When Ni9Al2Si (#123) is calculated with MACE-MPA-0 (machine-learned potential), the volume per atom is 11.1 A^3/atom. When ZrS (P-62m) is calculated with r2SCAN, the volume per atom is 19.8 A^3/atom. In experiments on ZrS (P4/nmm), the volume is 19.88 Å³/atom (diffraction). We ran rVV10 on C12H8Br2AuN4 (#2) (remark: doubtful: the cells may be in different spin or electronic states, so their differences needn't come from the stated change) and found that its E_f is -0.02 eV per atom. We ran MS1 on AlSI (#11) and found that its computed energy band gap is 1.93 eV. When CuHg2AlTe4 (#31) (ε_[100] = -2%, uniaxial) is calculated with GW (G0W0 from HSE06), the computed Eg (direct) is 0.866 eV and the median ħω of optical transitions is 4.154 eV. When ScRhSnAl4 (#123) (+1% (100) biaxial strain) is calculated with SOGGA, the electronic DOS in a window of about ±0.2 eV centered on the Fermi energy is 0.353 states/eV per atom, the E_strained − E_unstrained is 2.425 meV per atom and the direction-averaged in-plane stress σip (positive for tension) is 2.209 GPa. We ran vdW-DF2 on fluorite TiO2 (Fm-3m) and found that its Voigt–Reuss–Hill shear modulus is 76.47 GPa, its modulus of elasticity (Hill average) is 206.3 GPa, its elastic tensor component C11 is 550.8 GPa, its elastic tensor component C12 is 65.15 GPa and its elastic tensor component C44 is 25.89 GPa. Measurements on TiO2 (phase not stated) find a Young's modulus of 283 GPa (298 K, isotropic average from single-crystal elastic constants). Measurements on TiO2 (rutile, P42/mnm) find a shear modulus of 113.1 GPa. When NbSi2 (#63) is calculated with PET-MAD-S 1.6 (machine-learned potential), the volume per atom is 14.8 A^3/atom. Experimentally, NbSi2 (P6222) has a volume of 14.60 Å³/atom (diffraction). We ran MACE-MPA-0 (machine-learned potential) on Ni2AgAl4 (#160) and found that its bulk modulus B is 103 GPa. We ran MS-B86bl on IrMoO5 (#38) (remark: doubtful: it includes the strain energy of another functional's geometry) and found that its E_f is -1.07 eV per atom. When ScBi3Sb2Te9 (#156) (ε_[11-20] = -0.5%, uniaxial) is calculated with rev-vdW-DF2, the volume per atom is 33.2 A^3/atom. We ran OFR2 on La2Ti2HfZrPt4 (C222) and found that its volume per atom is 21.6 A^3/atom. We ran r2SCAN on MoInF6 (#225) and found that its a-axis length is 8.246 Å, its D_calc is 3.847 g/cm3 and its mean nearest-neighbour (NN) spacing is 2.055 Å. We ran PBEsol on YMnPdGe2 (#119) (in the unit cell of YMnNiGe2) and found that its net magnetization is 0.61 μB/atom. We ran HSE06 on CuFeCl3Br (P1) and found that its computed energy band gap is 2.21 eV. We ran rev-vdW-DF2 on Ga4TeSe3 (#160) and found that its electron effective mass is 0.09 m₀.